First-principles data

vdW-DF-cx run on CaPtO3 (space group Cmcm) finished: lattice parameter a = 3.148 Å, lattice parameter b = 9.819 Å, lattice parameter c = 7.349 Å [expt.: a = 3.126, b = 9.92, c = 7.351 Å (diffraction, on the paper's own axes)]
optB86b-vdW run on wurtzite-derived ZnSiN2 finished: calculated energy band gap = 3.4 eV
HSE06+D3 run on rock-salt NbC finished: rigidity modulus μ of the isotropic aggregate = 251 GPa, aggregate Young's modulus = 610 GPa, isotropic Poisson's ratio = 0.213, elastic tensor component C11 = 816 GPa, elastic tensor component C12 = 123 GPa, elastic tensor component C13 = 123 GPa [expt.: shear modulus = 188 GPa (B1, 300 K), Young's modulus = 488 GPa (room-temperature experiment of Brown et al. 1966), Poisson's ratio = 0.21 (fcc), C11 = 620 GPa (rock salt, single crystal), C12 = 200 GPa (rock salt, single crystal)]
mBJ run on orthorhombic Ag2CrO4, single point on the r2SCAN geometry finished: calculated minimum direct band gap = 1.56 eV